Calculated properties

Compound, Space group, Case, Functional, Remark, Result, experimental value
ScIn₃N₄, Cm, -, PBE, -, mean atomic volume 16.0 Å³ per atom, -
Sn₂ZrTiO₆, R3m, -, SevenNet-l3i5 (machine-learned potential), -, mean atomic volume 14.2 Å³ per atom, -
YScInN₃, P3̄m1, under biaxial strain of +3% in the (0001) plane, PET-OMAD-S (machine-learned potential), -, mean atomic volume 13.2 Å³ per atom, -
Ta₅Nb₅N₁₂, P321, -, PBEsol, -, density ρ 10.66 g cm⁻³; mean nearest-neighbor separation 2.129 Å; a-axis lattice constant 5.176 Å; unit-cell parameter c 10.32 Å; Nb-site bond length averaged over the 6 nearest neighbours 2.159 Å, -
PdNiSn₈, C222, -, PBEsol, -, density ρ 8.090 g cm⁻³; mean nearest-neighbor separation 2.705 Å; a-axis lattice constant 6.336 Å; b lattice parameter 11.41 Å; unit-cell parameter c 6.328 Å; Ni-site bond length averaged over the 8 nearest neighbours 2.698 Å, -
bcc potassium metal, -, -, LDA, -, mean atomic volume 64.0 Å³ per atom, volume 75.62 Å³/atom (diffraction)
RbSr₃AsSe₂, P4/mmm, "-3% (001) biaxial strain, out-of-plane dimension fixed", PET-OMat-S (machine-learned potential), -, E_strained − E_unstrained 14.99 meV/atom; average in-plane stress (σxx + σyy)/2 (tensile > 0) -2.335 GPa, -
hafnium titanate (HfTiO₄), P4̄m2, -, PBE, doubtful, effective mass of electrons 1.12 m₀, -